DFT results

Ti3Ag (#221) / r²SCAN+rVV10 / net moment: 0.84 μB per atom
Li2HgSiO4 (I-42m) / DFT-r2SCAN / energy above competing phases: 22 meV/atom
Ta5Nb3O12 (#148), temperature: 300, grain: 50 / Boltzmann equation in r²SCAN / mean lattice thermal conductivity at 300 K by the Boltzmann equation in r2SCAN: 11.04 W/(m K) / lattice thermal conductivity in its worst direction at 300 K by the Boltzmann equation in r2SCAN: 10.87 W/(m K) / ratio of the best direction's lattice thermal conductivity to the worst's at 300 K by the Boltzmann equation in r2SCAN: 1.02 / mean width of the phonons, as a share of their frequency, at 300 K by the Boltzmann equation in r2SCAN: 0.78 % / share of the lattice thermal conductivity that is tunnelling between modes at 300 K by the Boltzmann equation in r2SCAN: 2.70 % / mean lattice thermal conductivity in r2SCAN at 300 K in grains of 50 nm: 3.4 W/(m K)
Ga3Al2As5 (C2), (10-2) surface / DFT-r2SCAN / surface energy: 0.78 J/m²
Li2NiSi2 (#141) / DFT-HSE06 / density: 2.65 g/cm³ / energy above competing phases: 93 meV/atom
Ti3S4 (#176) / DFT-PBEsol / energy of formation: -1.59 eV per atom
HfSi2As2S2 (#164) / DFT-HSE06 / computed least direct gap: 1.53 eV
W3O5(PO4)2 (P21/c) / r²SCAN+rVV10 / ratio of the highest to the middle plasma frequency: 1.3
Y4CoSc3W4O24 (#9) / the Bethe-Salpeter equation (on r²SCAN's bands) / binding energy of the lowest singlet exciton by the Bethe-Salpeter equation: 1.816 eV / height of the lowest singlet exciton above the lowest triplet: 647.3 meV
MgSi(BO3)2 (#148) / DFT-r2SCAN / density: 3.45 g/cm³ / energy above competing phases: 61 meV/atom / cohesive energy: 6.36 eV/atom
Ba3LaRuO6 (#167) / DFT-HSE06 / computed band gap: 2.11 eV
NaCaLa6Al12Th8Si12O20 (R-3m) / Meep, on r²SCAN / wire-grid extinction ratio at 365 nm: 25.3 dB / wire-grid transmittance at 365 nm: 66 %
Y2AsN (R-3m) / DFT-r2SCAN / volume: 19.2 Å³ per atom
VO(AsO4) (vanadyl arsenate) (#85) / r²SCAN+U / volume: 12.3 Å³ per atom [experiment: VO(AsO4) (P21/c): volume = 11.92 Å³/atom (298 K, diffraction)]
Bi6MoO12 (#148), temperature: 900, bands: hse06, carriers: electrons, doping: 19 / phonons at Γ and the response to a field (r²SCAN) / static permittivity, as AMSET was given it: 77.3 / polar phonon's effective energy: 53 meV
SrCeCu2O4 (#12) / r²SCAN+U / shear modulus: 27 GPa / Young's modulus: 74 GPa
(112) Tc5BeSi2 surface (#140) / DFT-r2SCAN / surface energy: 2.55 J/m²
Rb3Bi2As5 (#76) / DFT-HSE06 / computed least direct gap: 1.67 eV
Au3Si4P4H (#160) / Meep, on r²SCAN with the gap of HSE06 / wire-grid extinction ratio at 248 nm: 40.5 dB / wire-grid transmittance at 248 nm: 40 %
Li4Lu2HfPt9Be38 (#156) / DFT-r2SCAN / energy of formation: -0.48 eV per atom
(11-20) Sr3(BO3)P surface (#194) / DFT-r2SCAN / surface energy: 0.85 J/m²
CaHgPo2 (#166) / r²SCAN+rVV10 / density: 8.33 g/cm³ / energy above competing phases: 186 meV/atom / cohesive energy: 2.62 eV/atom / states at Fermi level: 0.14 per eV per atom
LuBi3O6 (#7) / DFT-r2SCAN / bulk modulus: 79 GPa
WMoN4 (#187), temperature: 300, grain: 20, mass of: W, mass: 88.9 / Boltzmann equation in the hybrid HSE06, with W's mass set to 88.9 / mean lattice thermal conductivity in grains of 20 nm at 300 K by the Boltzmann equation in HSE06, with one element's mass changed: 19.22 W/(m K)